Calculated properties

As measured, ZnO (P63mc) has a volume of 11.80 Å³/atom (diffraction). At the PBE level, B3 ZnO shows a mean atomic volume of 12 Å³ per atom.